Within r2SCAN, a (110)-oriented surface of In2K3Br5 (space group I4/mmm) (slab thickness = 9.8 Å) is found to have a surface energy γ of 0.11 J/m².
A (110)-oriented surface of ordered Hg0.5Zn0.5Te (space group I-42d) (slab thickness = 8.9 Å) was studied in HSE06, where its surface energy γ equals 0.19 J/m².
A neutral H_i center in MnTlSbI6 (space group P312) (27-atom simulation cell) was studied in optB88-vdW, where its total magnetic moment per cell equals 14 μB and its maximum local spin moment equals 4.552 μB.
A (11-20)-oriented surface of PbLaSbO6 (space group P312) (slab thickness = 10.9 Å) was studied in HISS, where its computed band gap equals 3.93 eV.
Within PBEsol, Cu3Sc2InO6 (space group C2/m) is found to have a computed band gap of 1.82 eV.
Within HSE06, TiSi4C5 (space group Cm) (remark: doubtful: it includes the strain energy of another functional's geometry) is found to have a formation energy of -0.22 eV/atom.
The (010) surface of InAl2P3 (space group Cc) (17.8 Å film) was studied in r2SCAN, where its surface energy γ equals 0.89 J/m².
In2Ni6N (space group P4/mmm) was studied in r2SCAN+rVV10, where its electronic DOS in a window of about ±0.4 eV centered on the Fermi energy equals 0.709 states/eV per atom.
A neutral Ga_Sc center in Ga9Hf2Sc (space group P4/mmm) (48-atom cell, chemical potentials of the pure elements) was studied in r2SCAN, where its formation energy equals 3.47 eV.
A Cr_Ti center in corundum-type Ti2O3 (12.5% Cr doping) was studied in HSE06 (remark: doubtful: the cells may be in different spin or electronic states, so their differences needn't come from the stated change), where its electronic DOS in a window of about ±0.4 eV centered on the Fermi energy equals 0.001 states/eV per atom.
Within DD-r2SCANH, wurtzite BP (space group P6_3mc) is found to have a computed maximum bandgap in the neighbourhood of the Fermi energy of 1.839 eV and a computed energy separation between the highest filled and lowest empty states of 1.839 eV. In experiments on BP (F-43m), the band gap is 2.0 eV (300 K).
Within SevenNet-l3i5 (machine-learned potential), a neutral Cu_i center in BiGd6O12 (space group R-3) (38-atom cell, chemical potentials of the pure elements) is found to have a formation energy of -0.56 eV.